{"formula": "alpha-cristobalite SiO2", "sg": "P41212", "xc": "PBE+D3", "average volume per atom [A^3/atom]": 12.9, "experiment": "volume 14.36 Å³/atom (301 K, diffraction)"}
{"formula": "CuNiSeTe", "sg": "R3m", "xc": "MACE-MPA-0 (machine-learned potential)", "average volume per atom [A^3/atom]": 18.1}